First-principles data

We ran PET-OMAD-S (machine-learned potential) on InAlPAs (R3m, #160) and found that its volume is 24.1 Å³/atom.

We ran DFT-HSE06 on high-pressure clinoenstatite (MgSiO3) (C2/c) (-1.5% biaxial strain in the (001) plane) and found that its volume is 9.9 Å³/atom. Experimentally, unstrained MgSiO3 (Pbca) has a volume of 10.40 Å³/atom (diffraction).

When MgZn6In (P-6m2) is calculated with DFT (LDA), the volume is 15.7 Å³/atom.

We ran DFT-r2SCAN on rhombohedral KNbO3 (+3% uniaxial strain along [11-20]) and found that its volume is 13.2 Å³/atom. Experiment gives unstrained KNbO3 (P4mm) a volume of 12.98 Å³/atom (diffraction).

We ran DFT-r2SCAN on SiC (I2_12_12_1, #24) (at 5 GPa) and found that its volume is 10.7 Å³/atom. When SiC (R3m) at ambient pressure is measured, the volume is 10.35 Å³/atom (diffraction).

When Al2Te2BrI (Cm) is calculated with r²SCAN+D3(BJ), the volume is 34.8 Å³/atom.

When NiAlGe (F-43m) (at 12 GPa) is calculated with DFT-HSE06, the volume is 13.5 Å³/atom.

When Ti2VMoN2 (Imm2, #44) (-2% uniaxial strain along [001]) is calculated with DFT-r2SCAN, the volume is 11.8 Å³/atom.